Formation energy, by material and method

Bi8Te9 (R-3m): calculated: DFT (LDA) -0.183 eV/atom; r²SCAN+rVV10 -0.239 eV/atom; DFT-PBE -0.212 eV/atom | lab: -286.9 kJ/mol, or -0.1749 eV/atom (formation enthalpy, powder, 298 K, EMF of concentration cells)
HgBr2 (Cmc21): calculated: r²SCAN+D4 -0.555 eV/atom; HSE06+D3 -0.542 eV/atom; rev-vdW-DF2 -0.43 eV/atom | lab: -171 kJ/mol, or -0.591 eV/atom (formation enthalpy, 298 K); -175.5 kJ/mol, or -0.6063 eV/atom (formation enthalpy, orthorhombic, 298.15 K)
PbSO3 (Pnma): calculated: DFT-PBEsol -1.377 eV/atom; DFT-r2SCAN -1.397 eV/atom; SevenNet-l3i5 (machine-learned potential) -1.302 eV/atom | lab: -657 kJ/mol, or -1.36 eV/atom (formation enthalpy, 298.15 K)
UO2(OH)2 (Cmce): calculated: r²SCAN+rVV10 -2.317 eV/atom | lab: -1534.1 kJ/mol, or -2.2714 eV/atom (formation enthalpy, α, orthorhombic, 298.15 K, average of solubility-derived and hydration-enthalpy-extrapolated values)